First-principles data

GGA-PBEsol predicts that NiMoO3 (R-3) (+2% biaxial strain in the (0001) plane, other dimensions held) has a minimum optical phonon frequency ω_min at the Γ point (imaginary modes negative) of -128.7 cm^-1.
r²SCAN gives Bi2ScAlO6 (R3) a minimum optical phonon frequency ω_min at the Γ point (imaginary modes negative) of 75.52 cm^-1, a relative permittivity ε_r (electronic contribution, averaged over directions) of 5.497, a long-wavelength refractive index n_∞ averaged over polarisation directions of 2.345 and a birefringence Δn (n_e − n_o) of -0.063.
GGA-PBEsol gives MnNiSi4 (P4/mmm) a density of states within about 0.2 eV of the Fermi energy of 0.513 states/eV per atom, a shear modulus (VRH average) of 88.65 GPa, an aggregate Young's modulus Y (VRH) of 227.1 GPa, an elastic stiffness constant C11 of 233.5 GPa, an elastic stiffness constant C12 of 133.6 GPa and an elastic stiffness constant C13 of 117.5 GPa.
HSE predicts that CuAu-type AgInS2 has a mean atomic volume of 24.7 Å³/atom. Measurements on AgInS2 (R-3m) find a volume of 19.76 Å³/atom (diffraction).
GGA-PBEsol predicts that Sr6Ag3AlSn2 (C2) (+1% uniaxial strain along [001]) has a longest Ag–neighbour distance in the first coordination sphere of 2.928 Å and an average transverse strain of -0.216 %.
GGA-PBEsol gives CaZn2WO6 (R3) a calculated band gap of 2.87 eV.
MS0 predicts that PbAg2Se2 (I4/mmm) (remark: doubtful) has a m_e* of 0.10 m0.
r²SCAN predicts that Sc2Hf3N4 (P-3m1) (remark: doubtful: the k-mesh, or the interpolation on it, may be too coarse) has a density of states within about 0.2 eV of the Fermi energy of 0.278 states/eV per atom.
r2SCAN+SOC gives Heusler MnFe2Si (-1.5% strain applied along the [001] axis) a total magnetic moment per atom of 0.75 μ_B/atom. Experiment gives unstrained MnFe2Si (L2_1, Fm-3m) a saturation moment per atom of 0.6 μB (5 K, bulk, prepared at 900 C).
GGA-PBEsol gives antifluorite Li2O (+1% strain applied along the [001] axis) a mean atomic volume of 8.1 Å³/atom. As measured, unstrained Li2O (Fm-3m) has a volume of 8.22 Å³/atom (diffraction).
MACE-MPA-0 (machine-learned potential) gives MgCd3Hg2Te6 (P3m1) a bulk modulus B_0 of 33 GPa.
r²SCAN gives GdCuO2 (P6_3/mmc) a bulk modulus B_0 of 123 GPa.
GGA-PBEsol gives Ca4SeTe3 (Cmmm) (-1.5% strain applied along the [010] axis) a low-frequency dielectric constant of 12.7.
GGA-PBEsol gives KLi2LaP2 (P-3m1) (remark: without LO-TO splitting) a highest optical phonon frequency at Γ of 402 cm^-1.
r²SCAN gives Zr2Pd2LiAg (Amm2) a density of states within about 0.4 eV of the Fermi energy of 0.479 states/eV per atom and a highest Gamma-point phonon wavenumber of the calculated cell of 450.5 cm^-1.
SevenNet-0 (machine-learned potential) gives Hg3Pb2Se5 (R3m) a shear modulus (VRH average) of 4.53 GPa, an aggregate Young's modulus Y (VRH) of 12.98 GPa, an elastic stiffness constant C11 of 39.02 GPa, an elastic stiffness constant C12 of 27.37 GPa, an elastic stiffness constant C13 of 26.45 GPa and an elastic stiffness constant C33 of 47.89 GPa.
HSE gives CuAgCdSiSe2Te2 (P1) a highest Gamma-point phonon wavenumber of the calculated cell of 398.4 cm^-1 and an energy of mixing ΔE_mix (reference states: Cu2CdSiSe2Te2 and Ag2CdSiSe2Te2, both in space group C2) of 2.427 meV per atom.
MACE-MPA-0 (machine-learned potential) gives Y2SbSe (P4/mmm) a bulk modulus B_0 of 62 GPa.
GGA-PBEsol gives Ti3WRu4 (P4/mmm) a ΔE_f of -0.50 eV per atom.
GGA-PBEsol predicts that Cd2Zn3S2Se3 (Imm2) (-2.25% strain applied along the [010] axis) (remark: doubtful) has a low-frequency dielectric constant of 10.4.
MS2 gives Al2B4N5As (R3) a calculated E_g (direct) of 3.808 eV.
HSE predicts that Cs5AgCl4 (I4/mmm) (+0.8% strain applied along the [001] axis) (remark: without LO-TO splitting) has a highest optical phonon frequency at Γ of 128 cm^-1.
mBEEF predicts that Au3Cd2 (I4/mmm) (remark: doubtful: it includes the strain energy of another functional's geometry) has a ΔE_f of -0.15 eV per atom.
HSEsol predicts that BaAgSO (Pmmm) (remark: doubtful: the cell and its end members may not have kept one structure) has an energy of mixing ΔE_mix (reference states: BaAgO2 and BaAgS2, both in space group P4/mmm) of 207.3 meV per atom.